Simulation summary

Tm2Re3Si4 (space group P21/c) | r²SCAN (remark: 4f moments left out) | magnetic moment: 0.0 μ_B/atom
Ho$_{2}$ScNi$_{2}$ (space group R$\bar{3}$) | r²SCAN (remark: 4f moments left out) | magnetic moment: 0.0 μ_B/atom
LiAgIn2S4 (space group I-42m) | r2SCAN+rVV10 | crystal density: 4.22 g/cm^3 | crystal binding energy relative to isolated atoms: 3.62 eV/atom
Li$_{5}$Zn$_{2}$N$_{3}$ (space group R3m) | HSE | calculated direct gap E$_{g}$^dir: 1.57 eV
K$_{16}$Zn$_{8}$OTe$_{15}$ (space group Pmn2$_{1}$) | r2SCAN+rVV10 | cell volume per atom: 34 A^3/atom
Ga$_{19}$Sn$_{5}$IrO$_{40}$(010) surface (space group Cm) | r²SCAN | γ$_{surf}$: 1.8 J m-2
Gd$_{16}$ScAl$_{15}$O$_{47}$ (space group P1) | HSE | calculated E$_{g}$^SOC: 2.82 eV
Ga4As2O9 (space group Pbam) | r2SCAN+rVV10 | compression modulus: 109 GPa
LaSc$_{2}$O$_{4}$ (space group C2/m) | r²SCAN | calculated E$_{gap}$: 0.0 eV
MnPdTeO$_{6}$ (space group P$\bar{3}$1c) | HSE | calculated direct gap E$_{g}$^dir: 2.78 eV | crystal density: 6.10 g/cm^3 | formation energy with respect to competing phases: 27 meV atom⁻¹
WSeS (space group Pm) | HSE | calculated E$_{gap}$: 1.5 eV; vs measured: WSeS (P3m1): optical gap = 1.89 eV (film, 1 layer, 4 K, reflectance contrast and photoluminescence)
FeB-type HfSi(210) surface | r²SCAN | r2SCAN-calculated energy of nondissociative adsorption of CH$_{4}$: -0.22 eV